Q: What does SevenNet-l3i5 (machine-learned potential) give for Hg4TeO7 (F-43m) (remark: without LO-TO splitting)?
A: The highest zone-center phonon frequency is 554 cm⁻¹.

Task: estimate the DFT-PBE result for strontium hafnium selenide (SrHfSe3) (#221) (remark: without LO-TO splitting).
Answer: highest zone-center phonon frequency 212 cm⁻¹

Task: estimate the PET-OMat-S (machine-learned potential) result for CoPt (Pm-3m) (remark: without LO-TO splitting).
Answer: highest zone-center phonon frequency 187 cm⁻¹

Task: estimate the DFT (LDA) result for L10 ZnPt (-1% (001) biaxial strain) (remark: without LO-TO splitting).
Answer: highest zone-center phonon frequency 216 cm⁻¹

Task: estimate the SevenNet-0 (machine-learned potential) result for SnHgCu2O4 (#121) (remark: without LO-TO splitting).
Answer: highest zone-center phonon frequency 491 cm⁻¹

Q: What does PET-MAD-S 1.6 (machine-learned potential) give for CsTlAs2F12 (P-1) (remark: without LO-TO splitting)?
A: The highest zone-center phonon frequency is 724 cm⁻¹.

Task: estimate the PET-OMat-S (machine-learned potential) result for CoPdSe2 (#166) (remark: without LO-TO splitting).
Answer: highest zone-center phonon frequency 269 cm⁻¹

Task: estimate the DFT-PBEsol result for Cs2LiBiBr6 (Fm-3m) (-0.5% uniaxial strain along [111]) (remark: without LO-TO splitting).
Answer: highest zone-center phonon frequency 207 cm⁻¹

Task: estimate the MACE-MPA-0 (machine-learned potential) result for SnTiPb2O6 (#25) (remark: without LO-TO splitting).
Answer: highest zone-center phonon frequency 701 cm⁻¹

Task: estimate the SevenNet-l3i5 (machine-learned potential) result for Al2GaIn2P5 (#160) (remark: without LO-TO splitting).
Answer: highest zone-center phonon frequency 417 cm⁻¹

Task: estimate the DFT (r2SCAN) result for AlB2-type TiB2 (P6/mmm) (+3.38% shear strain between [0001] and [1-100]) (remark: without LO-TO splitting).
Answer: highest zone-center phonon frequency 895 cm⁻¹

Q: What does rigid-ion Morse (force field) give for Zn2SnGeO6 (R3) (remark: without LO-TO splitting)?
A: The highest zone-center phonon frequency is 842 cm⁻¹.

Task: estimate the SevenNet-0 (machine-learned potential) result for GeTiO3 (#221) (remark: without LO-TO splitting).
Answer: highest zone-center phonon frequency 531 cm⁻¹

Q: What does SevenNet-l3i5 (machine-learned potential) give for Mg3PbSe2Te2 (#6) (remark: without LO-TO splitting)?
A: The highest zone-center phonon frequency is 274 cm⁻¹.

Q: What does MACE-MPA-0 (machine-learned potential) give for ZnCdMg2O4 (#99) (uniaxial strain ∥ [110]: -0.8%) (remark: without LO-TO splitting)?
A: The highest zone-center phonon frequency is 530 cm⁻¹.

Task: estimate the DFT-PBE result for α-gallium(III) oxide (#167) (remark: without LO-TO splitting).
Answer: highest zone-center phonon frequency 643 cm⁻¹
Experimentally, Ga2O3 (corundum, R-3c) has a highest zone-centre phonon of 686.7 cm⁻¹ (film, Raman scattering).

Q: What does PBE+D3(BJ) give for HfSSe (P3m1) (remark: without LO-TO splitting)?
A: The highest zone-center phonon frequency is 304 cm⁻¹.

Q: What does MACE-MPA-0 (machine-learned potential) give for Cu2RbKO3 (#166) (remark: without LO-TO splitting)?
A: The highest zone-center phonon frequency is 712 cm⁻¹.

Q: What does DFT (r2SCAN) give for B2 ruthenium aluminide (#221) (in the RuGa lattice) (remark: without LO-TO splitting)?
A: The highest zone-center phonon frequency is 314 cm⁻¹.

Task: estimate the DFT-PBEsol result for a sheet of TlI (remark: without LO-TO splitting).
Answer: highest zone-center phonon frequency 89 cm⁻¹

Q: What does DFT (r2SCAN) give for Au5Sr (#191) (uniaxial strain ∥ [0001]: +1.5%) (remark: without LO-TO splitting)?
A: The highest zone-center phonon frequency is 177 cm⁻¹.

Q: What does DFT (r2SCAN) give for indium(I) oxide (In2O) (#224) (remark: without LO-TO splitting)?
A: The highest zone-center phonon frequency is 326 cm⁻¹.

Task: estimate the DFT-PBEsol result for NbTaN2 (#187) (remark: without LO-TO splitting).
Answer: highest zone-center phonon frequency 618 cm⁻¹

Q: What does DFT (LDA) give for Pb2SiC (P-6m2) (remark: without LO-TO splitting)?
A: The highest zone-center phonon frequency is 460 cm⁻¹.